First-principles data

When ZrMoSi6 (space group P4/mmm) is calculated with LDA, the density of states within about 0.2 eV of the Fermi level is 0.668 states/eV per atom and the largest spin moment on one atom is 0.000 μB.
We ran LDA on YLaSi2 (space group Amm2) (on the lattice of CaLaSi2) and found that its density of states within about 0.2 eV of the Fermi level is 0.699 states/eV per atom and its mean Fermi velocity is 3.158 10⁵ m/s.
We ran r²SCAN+SOC on Nb2Pt (space group I4/mcm) (+0.8% biaxial strain in the (001) plane) and found that its volume is 17.9 Å³ per atom.
We ran r²SCAN on Ag2NaAsSe4 (space group I-4) and found that its density is 4.765 g/cm³, its mean distance to the nearest neighbour is 2.489 Å, its lattice constant a is 5.981 Å, its lattice constant c is 12.27 Å and its mean distance from the Na site to its 4 nearest neighbours is 2.803 Å.
We ran HSE on cubic TiS2 (space group Fd-3m) and found that its calculated band gap is 0.25 eV. Experimentally, TiS2 (P-3m1) has a band gap of 0.2 eV (approximate, degenerate semiconductor).
When Zr3N2S (space group P63/mmc) is calculated with GGA-PBEsol (remark: without LO-TO splitting), the top optical phonon is 511 cm⁻¹.
We ran DD-r²SCANH on Mg3ZnO4 (space group Pmmm) and found that its calculated smallest direct gap is 6.943 eV.
When Sc2ZrIn (space group P4/mmm) (-2% biaxial strain in the (001) plane) is calculated with GGA-PBEsol, the volume is 22.0 Å³ per atom.
When Cd2ScBiO6 (space group R3) is calculated with GGA-PBEsol, the mean electron mass is 0.25 electron masses.
When ZnMn3Te4 (space group R3m) is calculated with HSE12s (remark: not the ground state), the net moment is 1.88 μB per atom.
We ran r²SCAN on layered antiperovskite Li7O2Br3 (space group I4/mmm) and found that its energy of formation is -1.89 eV per atom.
We ran PET-MAD-S 1.6+D3(BJ) (machine-learned potential) on Al3B2As5 (space group Imm2) (remark: without LO-TO splitting) and found that its top optical phonon is 605 cm⁻¹.
When ScAlN2 (space group R-3m) is calculated with r²SCANh, the calculated band gap is 1.84 eV.
When RbBe2F5 (space group C2) is calculated with MS0, the volume is 14.4 Å³ per atom. Measurements on RbBe2F5 (P1) find a volume of 14.31 Å³/atom (diffraction).
When Zr2NiPb (space group P21/m) (lattice parameters set to Zr2NiGe values) is calculated with N12, the density of states within about 0.2 eV of the Fermi level is 0.971 states/eV per atom.
We ran MS0 on KZnSH (space group R-3m) and found that its volume is 19.8 Å³ per atom.
When Sr2PdH4 (space group I4/mmm) is calculated with PET-MAD-S 1.6 (machine-learned potential), the elastic constant C44 is 12.92 GPa, the Poisson's ratio (Hill average) is 0.263, the longitudinal speed of sound in a polycrystal is 3.808 km/s, the transverse speed of sound in a polycrystal is 2.160 km/s and the elastic Debye temperature is 291.0 K.
We ran LDA on CaSiN2 (space group I-42d) and found that its hole mass (harmonic mean over directions) is 1.211 m_e.
When CsOsF6 (space group R-3m) is calculated with GGA-PBEsol, the volume is 18.8 Å³ per atom.
When Na2SrSiO4 (space group I-42m) is calculated with GGA-PBEsol, the elastic Debye temperature is 366.6 K.
When ScAgTe2 (space group P3m1) is calculated with HSE, the density is 5.776 g/cm³, the mean distance to the nearest neighbour is 2.807 Å, the lattice constant a is 4.256 Å, the lattice constant c is 7.478 Å and the mean distance from the Te site to its first shell of neighbours is 2.905 Å.
We ran GGA-PBEsol on Sc3Pd2Al3Si (space group P-62m) and found that its bulk modulus is 110 GPa.
We ran LDA on BeSe (space group P4/nmm) (+0.5% [100] uniaxial strain) (remark: without LO-TO splitting) and found that its top optical phonon is 619 cm⁻¹. In experiments on BeSe (F-43m), the highest zone-centre phonon is 501 cm⁻¹ (film, Raman scattering).
We ran GGA-PBEsol on RbKTe (space group P4/nmm) and found that its elastic constant C33 is 27.01 GPa, its elastic constant C44 is 6.21 GPa, its Poisson's ratio (Hill average) is 0.289, its longitudinal speed of sound in a polycrystal is 2.600 km/s, its transverse speed of sound in a polycrystal is 1.416 km/s and its elastic Debye temperature is 134.4 K.